LDA run on In4Ag6AuCu (Cm) finished: calculated band gap = 0.00 eV
PBE0@PBE run on InSe, sheet, +1% biaxial strain in its plane finished: calculated band gap = 2.52 eV
HSE06 run on ordered Sn0.25Ge0.75Te (Cmmm) (remark: doubtful: the step to a band edge, which was taken from another method's bands, may not hold here) finished: calculated band gap = 0.00 eV
PBE0@PBE run on AlGa3O6 (Cm), +1% biaxial strain in the (010) plane finished: calculated band gap = 5.07 eV; vs experimental value: Al0.5Ga1.5O3 (alloy, monoclinic beta, C2/m): band gap 5.15 eV (film, XPS energy loss onset)